First-principles data

PBE+U gives rhombohedral Ba3ScNiO6 (R-3c, rhombohedral) a net spin moment of 0.09 Bohr magnetons per atom.
DFT-r2SCAN gives orthorhombic TaMoPt2 (Pmm2, orthorhombic) a formation energy per atom of -0.53 eV per atom.
SevenNet-l3i5 (machine-learned potential) predicts that trigonal InGa2Bi3 (P3m1, trigonal) (-0.8% biaxial strain in the (0001) plane) has a volume per atom of 35.3 Å³/atom.
PET-OMAD-S (machine-learned potential) gives tetragonal ordered Sn0.75Si0.25 (P-4m2, tetragonal) (-4.5% biaxial strain in the (100) plane, other dimensions held) an energy difference ΔE with respect to the unstrained lattice of 46.99 meV/atom and a mean biaxial stress (tension positive) of -5.997 GPa.
SevenNet-l3i5 (machine-learned potential) predicts that orthorhombic TiVSi4 (Amm2, orthorhombic) (+1.2% biaxial strain in the (010) plane) has a volume per atom of 13.9 Å³/atom.
PET-OMat-S (machine-learned potential) predicts that rhombohedral Ru4Ge3C (R3, rhombohedral) (+1.5% uniaxial strain along [0001]) has a softest optical mode frequency at q = 0 (negative if unstable) of 121.3 cm-1.
PBE+SOC predicts that a sheet of MgSnS2 (remark: doubtful) has an ionisation energy of 6.15 eV.
DFT-PBEsol gives a sheet of LaYTe6 (+3% biaxial strain in its plane) (remark: doubtful) a mean density of states in a window of roughly ±0.2 eV centred on EF of 0.318 states/eV per atom.
PBEsol+U gives monoclinic Co2WMoO8 (P2, monoclinic) (-2.4% uniaxial strain along [100]) a net spin moment of 0.50 Bohr magnetons per atom.
DFT-r2SCAN predicts that orthorhombic TiVSi2 (Pmm2, orthorhombic) has a longest center-to-vertex distance in the V coordination polyhedron of 2.867 Å.
SevenNet-l3i5 (machine-learned potential) predicts that monoclinic ordered Hf0.25Ti0.75O2 (C2/m, monoclinic) has a formation energy per atom of -3.13 eV per atom.
rev-vdW-DF2 predicts that trigonal Sc2Ge2Se5 (P-3m1, trigonal) has a me* of 0.24 m_0.
DFT-PBEsol gives BaPbZr2O6 (Pmm2) (+3% biaxial strain in the (100) plane) a me* of 0.71 m_0.
SevenNet-0 (machine-learned potential) predicts that NaCl-type cerium monoxide has a volume per atom of 15.5 Å³/atom.
PBE+D3(BJ) predicts that rock-salt silver monochloride (Fm-3m, cubic) (-3% biaxial strain in the (110) plane) has a calculated E_gap of 0.69 eV. Experiment gives unstrained AgCl (Fm-3m) a band gap of 3.0 eV.
DFT-PBE gives SiGe (P-6m2) a calculated E_gap of 0.47 eV. Experimentally, Si0.5Ge0.5 (alloy, amorphous) has an optical gap of 1.43 eV (film, hydrogenated a-Si,Ge:H, about 50 at.% Ge, magnetron sputtered, Tauc plot).